Computed values

Compound, Space group, Case, Theory, Remark, Result, experiment
Nb₂GaInMg₄N₈, Pm, -, DD-RSH-CAM, -, computed E_g 4.50 eV, -
Nb₄N₃, R3̄m, -, HSE06, -, D(E) averaged from about 0.2 eV below to about 0.2 eV above E_F 0.341 states/eV per atom, -
Ca₄AsSe₂Cl, I4/mmm, -, LDA, -, G_Hill 34.87 GPa; VRH Young's modulus 85.08 GPa; elastic modulus C11 126.0 GPa; elastic modulus C12 17.98 GPa; elastic modulus C13 18.35 GPa; elastic modulus C33 97.39 GPa, -
AgPdSr₂N, P4/mmm, -, PET-OMAD-S (machine-learned potential), -, cell volume per atom 21.8 Å^3/atom, -
InGa2PSb2, P3m1, at 6 GPa, HSE06, -, D(E) averaged from about 0.2 eV below to about 0.2 eV above E_F 0.041 states/eV per atom, -
Al2RuCu, Fm-3m, -, HSE06, -, wavenumber of the lowest-lying optical phonon at the Brillouin zone centre (negative if imaginary) 153.8 1/cm, -
Hf2PtS6, P-3m1, -, MS0, -, computed lowest direct bandgap 1.671 eV, -
CdZnLi₂Rb₂Se₄, C222, with the lattice vectors of Rb₂Li₂MgZnSe₄, GW (G0W0 from r2SCAN), -, computed E_g 3.26 eV, -
WCaO₄, I4₁/a, applied [001]–[110] shear of +2.25%, HSE06, -, computed lowest direct bandgap 5.707 eV, -
GaIn₄AsSb₄, Imm2, at 3 GPa, PBEsol, -, cell volume per atom 30.3 Å^3/atom, -
CsO₃Cl, P2₁/m, -, vdW-DF-C09, doubtful: it relaxed to a cell whose proportions differ from the given one's by over 8%, cell volume per atom 19.2 Å^3/atom, "CsO3Cl (R3m): volume 19.67 Å³/atom (298 K, diffraction)"
Al₃Cu₂, P3̄m1, -, PBEsol, without LO-TO splitting, top zone-centre optical mode 356 1/cm, -
W₇Ta₂, P3̄m1, -, MACE-MPA-0 (machine-learned potential), -, wavenumber of the lowest-lying optical phonon at the Brillouin zone centre (negative if imaginary) 109.2 1/cm, -
HgCaBr₂, R3̄m, -, PBEsol, without LO-TO splitting, top zone-centre optical mode 242 1/cm, -
Zn₂PdHf, F4̄3m, -, TM, -, cell volume per atom 15.5 Å^3/atom, -
NaCl-type SrO, -, at 4 GPa, HSE06@PBE, -, computed E_g 5.00 eV, "SrO (NaCl type, Fm-3m) at ambient pressure: band gap 6.0 eV (approximate)"
NbZrN₂, C2/m, -, HSE06, -, D(E) averaged from about 0.4 eV below to about 0.4 eV above E_F 0.361 states/eV per atom, -
TiCu3, Pmmn, "-1.5% uniaxial strain along [100], other dimensions held", PBEsol, without LO-TO splitting, top zone-centre optical mode 288 1/cm, -
layered hexagonal MoMgN₂, -, -, r2SCAN, without LO-TO splitting, top zone-centre optical mode 793 1/cm, -
PdLa₂Te, R3̄m, -, r2SCAN, -, wavenumber of the lowest-lying optical phonon at the Brillouin zone centre (negative if imaginary) 63.30 1/cm, -
TiZrSb₂, R3̄m, -, PBEsol, -, computed E_g 0.00 eV, -
Sr6AlFeO2, Fm-3m, "-1.5% uniaxial strain along [111], other dimensions held", PBEsol, -, D(E) averaged from about 0.2 eV below to about 0.2 eV above E_F 1.097 states/eV per atom; spin polarization P close to the Fermi level -60.51 %; largest on-site spin moment 2.743 Bohr magnetons; strain energy per atom 1.453 meV per atom; axial stress under uniaxial loading (tensile positive) -1.271 GPa, -
HgCN2, R-3m, -, PBEsol, -, wavenumber of the lowest-lying optical phonon at the Brillouin zone centre (negative if imaginary) 132.6 1/cm, -
AuAsO₂, P2₁/m, (001)-plane biaxial strain: +1.6%, r2SCAN, -, strain energy per atom 1.225 meV per atom; mean in-plane stress σ_∥ (positive = tensile) 0.762 GPa, -
CuPdSr₂As₂, P6̄m2, -, SCAN, -, formation energy per atom -1.01 eV/atom, -
NaAg2Cl3, Immm, -, HSE06, -, computed E_g 2.58 eV, -
Zn₅Hg₃S₈, P3m1, -, r2SCAN, -, density ρ 5.641 g/cc; mean NN distance 2.376 Å; unit-cell parameter a 3.925 Å; c-axis length 26.15 Å; average Hg-site bond length (4 nearest neighbors) 2.525 Å, -
Mg₂BaO₃, Immm, (100)-plane biaxial strain: +1.6%, SG4, -, cell volume per atom 13.3 Å^3/atom, -
B₃NP₂, Imm2, +1.2% axial strain in the [001] direction, evGW@r2SCAN, -, computed lowest direct bandgap 2.217 eV, -
Ge3Si11, R3m, -, PBEsol, -, m_e* 0.26 m_0, -
Pt₂Y₂La₂O, I4/mmm, -, PBEsol, without LO-TO splitting, top zone-centre optical mode 360 1/cm, -
NbTaGe, Fmmm, -, HSE06, -, cell volume per atom 16.8 Å^3/atom, -